Task: estimate the DFT-PBEsol result for monoclinic Na4SiCN4 (space group C2/m).
Answer: highest zone-centre vibration of the computed cell 1952 cm⁻¹

Q: What does DFT (LDA) give for Al2Ga3P3Se3 (space group Pm)?
A: The formation energy is -0.56 eV/atom.

Task: estimate the DFT-r2SCAN result for rhombohedral TiAl4 intermetallic (space group R-3m).
Answer: resistivity at 300 K 11.9 μΩ cm

Q: What does DFT-r2SCAN give for Mg2RuInGa2 (space group C2/m)?
A: The volume is 18.0 Å³/atom.

Q: What does DFT-PBEsol give for rhombohedral CdGa4P4S (space group R3m)?
A: The static dielectric constant is 12.3.

Q: What does BEEF-vdW give for tetragonal SrCo2Ge2 (strontium cobalt germanide) (space group I4/mmm)?
A: The computed band gap is 0.00 eV.

Q: What does GW (G0W0 from PBE) give for BeZn2CdS4 (space group P-42m)?
A: The computed band gap is 3.32 eV.

Q: What does DFT-PBEsol give for monoclinic SnPbInI7 (tin lead indium iodide) (space group Cm)?
A: The formation energy is -0.74 eV/atom.

Q: What does DFT-PBEsol give for monoclinic Mg2HfO4 (magnesium hafnium oxide) (space group C2/m)?
A: The volume is 12.7 Å³/atom.

Task: estimate the DFT-r2SCAN result for rhombohedral MgTl2S4 (magnesium thallium sulfide) (space group R-3m).
Answer: hole mass (harmonic mean over directions) 2.164 m_e

Q: What does r²SCAN+SOC give for tetragonal Zr2CO (space group P4/mmm)?
A: The density of states within about 0.2 eV of the Fermi level is 0.356 states/eV per atom.

Q: What does DFT-PBEsol give for trigonal CsLiAg2Te2 (cesium lithium silver telluride) (space group P-3m1) (remark: doubtful)?
A: The mean electronic relative permittivity is 8.842 and the long-wavelength refractive index (mean over directions) is 2.974.

Task: estimate the DFT-r2SCAN result for orthorhombic CdMgS2 (cadmium magnesium sulfide) (space group Pmn21).
Answer: lowest optical phonon at the zone centre (negative if imaginary) 50.30 cm⁻¹, mean electronic relative permittivity 4.514 and long-wavelength refractive index (mean over directions) 2.125

Q: What does PET-OMat-S (machine-learned potential) give for rhombohedral YScIn2N4 (yttrium scandium indium nitride) (space group R3m) (-2% uniaxial strain along [0001])?
A: The energy relative to the unstrained cell is 4.561 meV/atom and the uniaxial stress, positive in tension is -5.492 GPa.

Task: estimate the DFT-HSE06 result for monoclinic IrPt2 intermetallic (space group C2/m).
Answer: computed band gap 0.00 eV

Task: estimate the DFT-HSE06 result for orthorhombic Na2PdSe2 (sodium palladium selenide) (space group Cmc21).
Answer: computed band gap 1.55 eV

Task: estimate the DFT-PBEsol result for BePbSSe (space group R3m).
Answer: lowest optical phonon at the zone centre (negative if imaginary) 28.00 cm⁻¹

Q: What does DFT-PBEsol give for monoclinic NaTlZnS2 (sodium thallium zinc sulfide) (space group C2/m)?
A: The static dielectric constant is 13.4.

Task: estimate the PET-OMat-S (machine-learned potential) result for Hf3ZrSn2 (space group P-4m2) (-1.5% biaxial strain in the (001) plane).
Answer: energy relative to the unstrained cell 2.316 meV/atom and mean in-plane stress, positive in tension -1.131 GPa

Q: What does WC give for orthorhombic AuAgIn3Sn intermetallic (space group Pmm2)?
A: The density of states within about 0.2 eV of the Fermi level is 0.371 states/eV per atom.

Q: What does MACE-MPA-0 (machine-learned potential) give for tetragonal Ca8Pd3Au intermetallic (space group P422) (remark: without LO-TO splitting)?
A: The highest zone-center phonon is 184 cm-1.

Experiment gives unstrained SiS2 (bulk chain structure of edge-sharing tetrahedra, Ibam) a highest zone-centre phonon of 630 cm⁻¹ (Raman).
Task: estimate the PET-OMAD-S (machine-learned potential) result for SiS2 (space group Pna21) (+1.5% biaxial strain in the (001) plane) (remark: without LO-TO splitting).
Answer: highest zone-center phonon 558 cm-1

Task: estimate the DFT-r2SCAN result for orthorhombic ScRhPdCu intermetallic (space group Pmmm).
Answer: formation energy -0.68 eV/atom

Task: estimate the DFT-PBEsol result for rhombohedral K2BaSnI6 (potassium barium tin iodide) (space group R3) (+1.6% uniaxial strain along [11-20], other dimensions held).
Answer: energy relative to the unstrained cell 0.779 meV/atom and uniaxial stress, positive in tension 0.331 GPa